tungsten rhenium sulfide WReS4 in Pm, No. 6 by PBE+rVV10L (remark: doubtful: it includes the strain energy of another functional's geometry) => formation energy -0.64 eV/atom
strontium manganese titanium oxide Sr2MnTi2O7 in P-421m, No. 113 by PBE+U => formation energy -3.25 eV/atom
Ti-Cu compound TiCu in P63/mmc, No. 194 by SevenNet-l3i5 (machine-learned potential) => formation energy 0.16 eV/atom [expt.: TiCu (P4/nmm): formation enthalpy = -22.2 kJ/mol (powder, calorimetry)]
Ag-Cu-Sn compound AgCu5Sn2 in Pm, No. 6 by SevenNet-0 (machine-learned potential) => formation energy 0.02 eV/atom